Task: estimate the vdW-DF-cx result for spinel zinc thiochromite (space group Fd-3m, #227).
Answer: elastic stiffness coefficient c33 137 GPa, elastic stiffness coefficient c44 44.1 GPa and elastic stiffness coefficient c66 44.1 GPa

Task: estimate the BLYP result for cubic rubidium sulphide.
Answer: formation energy -1.12 eV/atom
In experiments on Rb2S (Fm-3m), the formation enthalpy is -83.2 kcal/mol, or -1.2 eV/atom (298 K).

Task: estimate the LAK result for RhSn2 (space group I4/mcm, #140).
Answer: formation energy -0.20 eV/atom

Q: What does PBE+D3 give for rock-salt PbTe (space group Fm-3m)?
A: The highest Γ-point phonon frequency including LO-TO splitting is 115 1/cm and the ωLO(Γ) is 115 1/cm.
Measurements on it find a zone-centre LO phonon of 114 cm⁻¹ (unscreened LO frequency).

Q: What does revPBE give for rock salt cesium fluoride?
A: The G_iso is 7.95 GPa, the aggregate Young's modulus is 20.4 GPa, the Poisson's ratio (polycrystalline average) is 0.284, the elastic stiffness coefficient c11 is 26.2 GPa, the elastic stiffness coefficient c12 is 10.6 GPa and the elastic stiffness coefficient c13 is 10.6 GPa.
In experiments on it, the shear modulus is 9.61 GPa (NaCl structure, polycrystal, 298 K, Voigt-Reuss-Hill average of single-crystal constants, from single-crystal elastic constants), the Young's modulus is 25.41 GPa (NaCl structure, polycrystal, 298 K, Voigt-Reuss-Hill average of single-crystal constants, from single-crystal elastic constants), the Poisson's ratio is 0.323 (NaCl structure, polycrystal, 298 K, Voigt-Reuss-Hill average of single-crystal constants, from single-crystal elastic constants), the C11 is 44.06 GPa (NaCl structure) and the C12 is 13.8 GPa (NaCl structure).

Task: estimate the MS2 result for pyrite-type nickel diselenide (space group Pa-3, #205) (remark: in its own antiferromagnetic order).
Answer: magnetic moment 0.00 μB/atom

Q: What does vdW-DF-cx give for Cu3Au-type HfRh3?
A: The speed of sound for longitudinal waves is 5.53 km/s, the shear sound velocity is 3.06 km/s and the TD is 410 K.
Experiment gives HfRh3 (Pm-3m) a Debye temperature of 400 K (calorimetric, annealed 3 h at 1700 C).

Task: estimate the r2SCANh result for tetragonal sodium thiophosphate (remark: the highest polar mode's).
Answer: zone-center TO phonon frequency 571 1/cm

Task: estimate the PBE+D3 result for BiTeI (bismuth telluride iodide) (space group P3m1, #156).
Answer: highest Γ-point phonon frequency including LO-TO splitting 153 1/cm

Q: What does optB88-vdW give for full-Heusler Ni2HfSn (space group Fm-3m, #225)?
A: The atomic volume is 15.4 Å³/atom.
Experiment gives Ni2HfSn (Fm-3m) a volume of 15.19 Å³/atom (diffraction).

Task: estimate the vdW-DF-cx result for half-Heusler MnIrSn.
Answer: formation energy -0.05 eV/atom

Q: What does optB88-vdW give for PdIn (space group Pm-3m)?
A: The unit-cell parameter a is 3.303 Å.
Experiment gives PdIn (Pm-3m) a = 3.246 Å (CsCl type).